crystal & symmetry & system & method & remark & highest phonon wavenumber at q = 0 (without LO–TO splitting) [cm-1] & observed \\
\hline
InBAsSb & R3m, No. 160 & - & r2SCAN meta-GGA & without LO-TO splitting & 604 & - \\
Ga2InAs2Sb & I-4m2, No. 119 & - & r2SCAN meta-GGA & without LO-TO splitting & 242 & - \\
ZnCdO2 & P-4m2, No. 115 & - & PET-OMAD-S (machine-learned potential) & without LO-TO splitting & 492 & - \\
MoWS4 & P-6m2, No. 187 & uniaxial strain ε = -2% along [11-20] & PET-OMAD-S+D3(BJ) (machine-learned potential) & without LO-TO splitting & 474 & - \\
CsCl-type LiPd & - & ε_biax = -1% in the (001) plane & PET-OMAD-S (machine-learned potential) & without LO-TO splitting & 398 & - \\
MoTaN2 & P3m1, No. 156 & - & PET-OMAD-S (machine-learned potential) & without LO-TO splitting & 619 & - \\
HfSnS2Se2 & P2/m, No. 10 & - & PBE+D3(BJ) & without LO-TO splitting & 304 & - \\
BiSbSe2Te & R3m, No. 160 & - & SevenNet-0+D3(BJ) (machine-learned potential) & without LO-TO splitting & 175 & highest zone-centre phonon = 186.6 cm⁻¹ (5 K, polarised Raman scattering) \\
LuRbSe2 & R-3m, No. 166 & uniaxial strain ε = -1.5% along [0001] & DFT (PBE) & without LO-TO splitting & 167 & - \\
HfGeSi2O8 & C2, No. 5 & - & SevenNet-0 (machine-learned potential) & without LO-TO splitting & 1101 & - \\
gray antimony (Sb) & - & - & PET-OMAD-S (machine-learned potential) & without LO-TO splitting & 135 & highest zone-centre phonon = 155.8 cm⁻¹ (single crystal, 7 K, femtosecond pump-probe reflectivity) \\
Zr2SrCaO6 & P4/mmm, No. 123 & - & rigid-ion Morse (force field) & without LO-TO splitting & 920 & - \\
2H-LiNbS2 & P63/mmc & at 8 GPa & DFT (PBE) & without LO-TO splitting & 506 & - \\
wurtzite GaP & P63mc & -1% uniaxial strain along [11-20] & SevenNet-0+D3(BJ) (machine-learned potential) & without LO-TO splitting & 329 & unstrained GaP (F-43m): highest zone-centre phonon = 364.8 cm⁻¹ (far-infrared ellipsometry) \\
AlInCu2O4 & P2/m, No. 10 & - & DFT (PBEsol) & without LO-TO splitting & 702 & - \\
Ag3Au3Sb2 & P-6m2, No. 187 & - & PET-OMat-S (machine-learned potential) & without LO-TO splitting & 133 & - \\
magnesium germanium nitride & R3m, No. 160 & - & PET-OMAD-S (machine-learned potential) & without LO-TO splitting & 811 & - \\
magnesium tin nitride & P3m1, No. 156 & (0001) biaxial strain, ε∥ = -3%, ε⊥ = 0 & WC & without LO-TO splitting & 683 & - \\
TiO2 & Pnma & +2.25% shear strain between [100] and [010] & r2SCAN meta-GGA & without LO-TO splitting & 1017 & unstrained TiO2 (rutile, P42/mnm): highest zone-centre phonon = 826 cm⁻¹ (B2g, highest Raman-active mode) \\
2H-AgGaO2 & P63/mmc & - & DFT (PBE) & without LO-TO splitting & 652 & AgGaO2 (3-layer polytype, R-3m): highest zone-centre phonon = 674 cm⁻¹ (powder, Raman) \\
SnZnAl2O6 & P-6m2, No. 187 & - & MACE-MPA-0 (machine-learned potential) & without LO-TO splitting & 804 & - \\
Bi2CdO6 & P42/mnm, No. 136 & - & MACE-MPA-0 (machine-learned potential) & without LO-TO splitting & 599 & - \\
CsCl-type cobalt monosilicide & Pm-3m, No. 221 & - & DFT (PBEsol) & without LO-TO splitting & 283 & CoSi (P213): highest zone-centre phonon = 420 cm⁻¹ (single crystal, infrared reflectivity) \\
niobium arsenide & I41md, No. 109 & - & DFT (PBEsol) & without LO-TO splitting & 269 & highest zone-centre phonon = 275 cm⁻¹ (body-centred tetragonal, non-centrosymmetric (C4v), single crystal, 300 K, Raman spectroscopy) \\